Calculated properties

rhombohedral Ni$_{4}$AgCuSn$_{2}$ (R$\bar{3}$m) (+2.4% uniaxial strain along [1-100]) was studied in PET-OMat-S (machine-learned potential), where its V/N equals 14.0 Å³/atom. tetragonal Cs$_{3}$BrI$_{2}$ (I4/mmm) (-0.75% biaxial strain in the (001) plane) was studied in r²SCAN, where its V/N equals 55.2 Å³/atom. cubic MgZnSc$_{4}$Se$_{8}$ (F$\bar{4}$3m) (-1% biaxial strain in the (001) plane) was studied in MACE-MPA-0 (machine-learned potential), where its V/N equals 24.7 Å³/atom. Within PBE, B20 CoSi is found to have a V/N of 11.0 Å³/atom. monoclinic Fe$_{2}$CoPdNi$_{4}$ (C2/m) (-0.75% uniaxial strain along [010]) was studied in PBE, where its V/N equals 11.7 Å³/atom. tetragonal Cu$_{2}$S (I4$_{1}$/amd) was studied in PBEsol, where its V/N equals 14.8 Å³/atom. Experimentally, Cu2S (P43212) has a volume of 15.02 Å³/atom (diffraction). monoclinic AgBiAsI (Pm) (at 1.5 GPa) was studied in PET-OMat-S (machine-learned potential), where its V/N equals 27.8 Å³/atom. trigonal Tl$_{2}$Ga$_{2}$SSe$_{3}$ (P3m1) was studied in PBE+D3(BJ), where its V/N equals 26.7 Å³/atom. rhombohedral ZrTaC$_{2}$ (R$\bar{3}$m) was studied in PBEsol, where its V/N equals 11.7 Å³/atom. Within r2SCAN+D3(BJ), monoclinic HfPtSe$_{4}$ (C2/m) (-0.8% biaxial strain in the (100) plane) is found to have a V/N of 23.4 Å³/atom. rhombohedral TiCoGe$_{2}$Si$_{2}$ (R3m) was studied in PW91, where its V/N equals 15.9 Å³/atom. Within PBE, tetragonal PbSn (I$\bar{4}$m2) is found to have a V/N of 31.0 Å³/atom. Within PBEsol, tetragonal GdFe$_{4}$Al$_{8}$ (I4/mmm) (-1.6% biaxial strain in the (001) plane) is found to have a V/N of 13.9 Å³/atom. BaCaZr2O6 (Fm-3m) was studied in rigid-ion Morse (force field), where its V/N equals 14.4 Å³/atom. Within r²SCAN, trigonal SnGeO$_{4}$ (P321) (at 0.5 GPa) is found to have a V/N of 20.2 Å³/atom. Within GFN1-xTB (tight binding), trigonal NbMoS$_{3}$Se (P3m1) (+1.2% biaxial strain in the (10-10) plane) is found to have a V/N of 17.6 Å³/atom.